Calculated properties

Formula  Symmetry  Case  Functional  Remark  WF [eV]  lab value
Cu3Sn  P63/mmc  (0001) surface, 8.5 Å film  DFT (PBEsol)  -  4.54  -
FeB-type TiSi  Pnma  (001) surface, 5.0 Å film  DFT (PBEsol)  -  4.36  -
CrB-type nickel monoboride (001)  -  4.5 Å film  DFT-LDA  -  5.52  -
rhombohedral In-Al-Bi compound InAlBi2 (11-20)  R-3m, #166  6.4 Å film  DFT-LDA  -  4.32  -
rhombohedral niobium(IV) selenide  R-3m, #166  two-dimensional (2D) nanosheet, 4 layers  DFT-LDA  -  5.24  NbSe2 (P63/mmc): work function 5.9 eV
O3-type sodium thiochromite (11-20)  R-3m, #166  3.5 Å film  r2SCAN+rVV10  doubtful  4.07  -
TiCoSi  Pnma  (010) surface, 7.3 Å film  DFT (PBEsol)  -  4.57  -
RuIr  R-3m  (11-20) surface, 5.4 Å film  PW91  -  4.64  -